Calculated properties

With r2SCAN, we obtain for Sb6 Sn5 [R-3m, No. 166] an average volume per atom of 29.2 A^3/atom.
With r2SCAN, we obtain for Al4 C4 Ca1 Mg1 [P2/m, No. 10] an average volume per atom of 12.2 A^3/atom.
With PBEsol, we obtain for P2 Si2 Ti5 [Cmce, No. 64] an average volume per atom of 14.6 A^3/atom.
With r2SCAN+U+rVV10, we obtain for Cl6 Mg2 Ti1 [P-31m, No. 162] an average volume per atom of 22.5 A^3/atom.
With r2SCAN+rVV10, we obtain for BaY3Te4 [P63mc] an average volume per atom of 31.9 A^3/atom.
Calculations on Bi2TeS2 [R-3m] with r2SCAN yield an average volume per atom of 30.2 A^3/atom.
With r2SCAN0, we obtain for Ca9 Hg11 O20 [P-1, No. 2] an average volume per atom of 21.7 A^3/atom.
With r2SCAN, we obtain for Ga2 Mo3 Nb2 Ti1 [C2, No. 5] an average volume per atom of 15.9 A^3/atom.
With r2SCAN, we obtain for Ag5 Ge2 Li2 Ru6 Si3 [P4/mmm, No. 123] an average volume per atom of 14.0 A^3/atom.
Calculations on BiCuTe2 [R3m] with r2SCAN yield an average volume per atom of 30.3 A^3/atom.
Calculations on Li2AuTaTe4 [P-42m] with r2SCAN yield an average volume per atom of 34.0 A^3/atom.
With r2SCAN, we obtain for B1 O1 Ti2 [Cmcm, No. 63] an average volume per atom of 10.0 A^3/atom.
Calculations on Ba1 F1 Fe1 K1 O5 W1 [Imm2, No. 44] with r2SCAN+U yield an average volume per atom of 13.5 A^3/atom.
Calculations on La1 P1 Se3 [P2₁/m, No. 11] with r2SCANh yield an average volume per atom of 24.9 A^3/atom.
Calculations on Al2 Ga1 K1 P4 Sn1 [R3m, No. 160] with r2SCAN+rVV10 yield an average volume per atom of 22.9 A^3/atom.
Calculations on ordered Ge₀.₅Si₀.₅S₂ [I-4, No. 82] with HSE06 yield an average volume per atom of 23.6 A^3/atom.
With PBEsol, we obtain for C6 Cu3 Ge2 K2 Li2 [P-3m1, No. 164] an average volume per atom of 15.4 A^3/atom.
With r2SCAN+rVV10, we obtain for Se1 Zn1 [Amm2, No. 38] an average volume per atom of 23.4 A^3/atom. As measured, Se1 Zn1 (F-43m) has a volume of 22.55 Å³/atom (diffraction).
With r2SCAN+U, we obtain for Cr2TeO6 [P42/mnm] an average volume per atom of 10.4 A^3/atom. Experimentally, it has a volume of 10.35 Å³/atom (diffraction).
With r2SCAN+rVV10, we obtain for Ba1 Bi2 F10 O1 [P-1, No. 2] an average volume per atom of 14.5 A^3/atom.
Calculations on Ca5Ga2O3N2 [I4/mmm] with r2SCAN yield an average volume per atom of 14.8 A^3/atom.
Calculations on Ag2 As1 In3 S4 [Cmc2₁, No. 36] with r2SCAN yield an average volume per atom of 25.4 A^3/atom.
Calculations on Li5CuO3 [Imm2] with r2SCAN+U yield an average volume per atom of 8.6 A^3/atom.
Calculations on Mg4 Mo3 O16 W3 [P3m1, No. 156] with r2SCAN yield an average volume per atom of 11.0 A^3/atom.
With r2SCAN+U, we obtain for Cs1 Ni1 O2 [P-1, No. 2] an average volume per atom of 18.1 A^3/atom.
With HSE06, we obtain for Be2 La2 O7 Ti1 [P-42₁m, No. 113] an average volume per atom of 12.3 A^3/atom.
Calculations on Ba2 Ge1 Pb1 Pt2 [P2₁, No. 4] with r2SCAN yield an average volume per atom of 29.1 A^3/atom.
With r2SCAN, we obtain for Mn1 Te1 [Pm-3m, No. 221] an average volume per atom of 22.9 A^3/atom. Measurements on Mn1 Te1 (P63/mmc) find a volume of 24.89 Å³/atom (diffraction).
Calculations on B1 Na3 Se3 [C2/c, No. 15] with HSE06 yield an average volume per atom of 23.9 A^3/atom.
With r2SCAN, we obtain for β′-MoO₃ [P2₁/c, No. 14] an average volume per atom of 13.4 A^3/atom. In the lab, it shows a volume of 13.34 Å³/atom (diffraction).
Calculations on Magnéli phase Ti₅O₉ with r2SCANh yield an average volume per atom of 10.5 A^3/atom. Experimentally, it has a volume of 10.61 Å³/atom (diffraction).
With r2SCAN, we obtain for Ag1 As1 Ga2 S2 [Cmc2₁, No. 36] an average volume per atom of 22.0 A^3/atom.